DFT results

We ran r2SCAN on Li2B12H12 in Fm-3 and found that its volume is 9.4 Å3/atom. As measured, Li2B12H12 (Pa-3) has a volume of 8.45 Å³/atom (293 K, diffraction).

When GaZnAsS in Pmn2_1 is calculated with r2SCAN+rVV10, the volume is 20.9 Å3/atom.